{"formula": "monoclinic O₄ScV", "sg": "P2/c", "xc": "r2SCAN", "volume [Å³/atom]": 10.2, "lab value": "O4ScV (I41/amd): volume = 11.79 Å³/atom (296 K, diffraction)"}
{"formula": "HfAu", "sg": "Pmma", "xc": "r2SCAN", "volume [Å³/atom]": 19.1}